Simulation summary

PBE+U gives RbBaNiO3 [Cmce] a largest spin moment on one atom of 1.970 μB.
PBEsol predicts that CsGaF4 [I-4m2] has an electron effective mass of 0.59 m_e.
HSE06@PBE gives InGa3Al2Sb6 [Cm] a theoretical band gap of 0.67 eV.
When CuIn5Se8 (P-42m) is measured, the band gap is 1.32 eV (film). revPBE+D3(BJ)+U gives CuIn5Se8 [P-42m] (+2% biaxial strain parallel to (001)) a theoretical band gap of 0.46 eV.
PBE gives a sheet of MoS2 a lowest optical phonon at the zone centre (negative if imaginary) of 276.8 cm⁻¹.
PBE predicts that Heusler Co2FeSi (remark: doubtful) has a density of states within about 0.2 eV of the Fermi level of 0.785 states/eV per atom and a spin polarisation near the Fermi level of -52.75 %.
PBE predicts that Pd4Al3Si [R3] has a formation energy of -0.81 eV/atom.
r2SCAN gives SnSi2 [I-4m2] (+0.8% biaxial strain parallel to (110)) a lattice constant a of 4.111 Å, a lattice constant c of 17.65 Å, a density of 3.895 g/cm³, a mean distance to the nearest neighbour of 2.501 Å, a shortest distance from Sn to its first shell of neighbours of 2.576 Å and a longest distance from Sn to its first shell of neighbours of 2.586 Å.
rev-vdW-DF2 gives GeSb2Se4 [R-3m] a formation energy of -0.06 eV/atom.
PBE predicts that LiCaCu4 [Cmmm] has a density of states within about 0.2 eV of the Fermi level of 0.396 states/eV per atom.
LDA predicts that CuZr [Pm-3m] (-1.5% biaxial strain in the (111) plane) has a volume of 16.0 Å³/atom.
Measurements on HfGeO4 (I41/a) find a bulk modulus of 242 GPa. r2SCAN predicts that HfGeO4 [I4_1md] has a bulk modulus of 225 GPa.
In experiments on CuInSe0.5S1.5 (alloy, I-42d), the band gap is 1.33 eV (film, 295 K, optical transmission). r2SCAN gives Cu2In2S3Se [C2] (under biaxial strain of -1.5% in the (001) plane, other dimensions fixed) a theoretical band gap of 0.36 eV.
PBE+D3(BJ) gives AlB7N8 [P-6m2] a volume of 9.9 Å³/atom.
In the lab, ZnO (P63mc) shows a volume of 11.90 Å³/atom (298 K, diffraction). PET-MAD-S 1.6 (machine-learned potential) gives wurtzite ZnO a volume of 11.8 Å³/atom.
r2SCAN predicts that Sc4InBN6 [P3m1] has an electron effective mass of 0.32 m_e.